{"formula": "ZrPdSn", "sg": "F-43m", "xc": "DFT-PBEsol", "average volume per atom [A^3/atom]": 20.9, "observed": "volume = 21.05 Å³/atom (diffraction)"}
{"formula": "AlGaNP", "sg": "Pc", "case": "SL with (m, n) = (2, 2)", "xc": "PET-MAD-S 1.6 (machine-learned potential)", "average volume per atom [A^3/atom]": 15.2}
{"formula": "ordered Sc0.5Al0.25Ga0.25N", "sg": "P4/mmm", "case": "SL with (m, n) = (2, 2)", "xc": "SevenNet-0 (machine-learned potential)", "average volume per atom [A^3/atom]": 10.4}
{"formula": "ZnGeAsP", "sg": "P-4", "case": "SL with (m, n) = (2, 2)", "xc": "DFT-PBE", "average volume per atom [A^3/atom]": 21.9}
{"formula": "thorium nitride chloride", "sg": "P4/nmm", "xc": "r2SCAN+SOC", "average volume per atom [A^3/atom]": 19.5}
{"formula": "CdMnO2", "sg": "P3m1", "xc": "DFT (LDA)", "remark": "not the ground state", "average volume per atom [A^3/atom]": 13.8}
{"formula": "VCrMo2N4", "sg": "P-3m1", "case": "1 + 1 superlattice", "xc": "MACE-MPA-0 (machine-learned potential)", "average volume per atom [A^3/atom]": 9.4}
{"formula": "ordered Al0.25In0.25Ga0.5Sb", "sg": "P222", "case": "SL with (m, n) = (1, 1)", "xc": "PET-OMat-S (machine-learned potential)", "average volume per atom [A^3/atom]": 25.2}
{"formula": "ordered Al0.5Ga0.5P", "sg": "P-4m2", "case": "SL with (m, n) = (1, 1)", "xc": "DFT-PBEsol", "average volume per atom [A^3/atom]": 20.3}
{"formula": "SnGe2", "sg": "Imma", "xc": "SevenNet-l3i5 (machine-learned potential)", "average volume per atom [A^3/atom]": 27.2}
{"formula": "Ta2HfNbV2C4", "sg": "Pm", "case": "SL with (m, n) = (1, 1)", "xc": "MACE-MPA-0 (machine-learned potential)", "average volume per atom [A^3/atom]": 12.3}
{"formula": "PdRh", "sg": "R-3m", "case": "SL with (m, n) = (1, 1)", "xc": "DFT-PBEsol", "average volume per atom [A^3/atom]": 14.0}
{"formula": "ordered SnS0.25Se0.75", "sg": "Pm", "xc": "rev-vdW-DF2", "average volume per atom [A^3/atom]": 26.6}
{"formula": "Sb2SSeI2", "sg": "Pmn21", "xc": "PET-MAD-S 1.6+D3(BJ) (machine-learned potential)", "average volume per atom [A^3/atom]": 31.0}
{"formula": "Co2Zn2O2TeSe", "sg": "P3m1", "case": "SL with (m, n) = (1, 1)", "xc": "SevenNet-l3i5 (machine-learned potential)", "average volume per atom [A^3/atom]": 17.6}
{"formula": "ordered Mg0.5Zn0.5Te", "sg": "P-4m2", "xc": "DFT-PBEsol", "average volume per atom [A^3/atom]": 30.6}
{"formula": "PdIrCo2Si4", "sg": "Pm", "case": "SL with (m, n) = (2, 2)", "xc": "PET-OMat-S (machine-learned potential)", "average volume per atom [A^3/atom]": 13.2}
{"formula": "NbSiCSn", "sg": "Pmn21", "xc": "DFT-PBEsol", "average volume per atom [A^3/atom]": 15.4}
{"formula": "Al2VSbO8", "sg": "P3m1", "case": "SL with (m, n) = (1, 1)", "xc": "DFT-PBE", "average volume per atom [A^3/atom]": 22.8}
{"formula": "ordered Hf0.5Zr0.5TaSe4", "sg": "P2/m", "xc": "r2SCAN+D3(BJ)", "average volume per atom [A^3/atom]": 23.5}
{"formula": "CoCuAl", "sg": "P3m1", "xc": "DFT-PBE", "average volume per atom [A^3/atom]": 12.5}
{"formula": "HfNbC2", "sg": "P-6m2", "xc": "MACE-MPA-0 (machine-learned potential)", "average volume per atom [A^3/atom]": 13.6}
{"formula": "Be2YNbGe2", "sg": "P-3m1", "xc": "DFT-PBE", "average volume per atom [A^3/atom]": 15.7}
{"formula": "ordered Zr0.5Ti0.5Si", "sg": "P21/m", "xc": "PET-OMat-S (machine-learned potential)", "average volume per atom [A^3/atom]": 16.4}
{"formula": "ordered Ta0.5Nb0.5WCN", "sg": "Pmm2", "case": "SL with (m, n) = (1, 1)", "xc": "DFT-PBEsol", "average volume per atom [A^3/atom]": 10.5}
{"formula": "MnCo2Ni", "sg": "P3m1", "xc": "DFT-PBEsol", "average volume per atom [A^3/atom]": 10.2}
{"formula": "ordered LiCl0.5Br0.5", "sg": "Pmc21", "xc": "PET-OMat-S (machine-learned potential)", "average volume per atom [A^3/atom]": 23.2}
{"formula": "ordered Pb2CSn0.5Ge0.5", "sg": "P3m1", "case": "SL with (m, n) = (2, 2)", "xc": "DFT (LDA)", "average volume per atom [A^3/atom]": 24.3}
{"formula": "ordered GeS0.25Se0.25Te0.5", "sg": "Pm", "xc": "DFT (LDA)", "average volume per atom [A^3/atom]": 23.7}
{"formula": "LaYRh2As2", "sg": "Pmm2", "case": "SL with (m, n) = (2, 2)", "xc": "DFT-r2SCAN", "average volume per atom [A^3/atom]": 21.0}
{"formula": "Mn2Fe2Pt2CoNi", "sg": "Pm", "case": "1 + 1 superlattice", "xc": "DFT-PBEsol", "average volume per atom [A^3/atom]": 12.6}
{"formula": "ordered In0.5Al0.5N", "sg": "P3m1", "xc": "PW91", "average volume per atom [A^3/atom]": 13.4}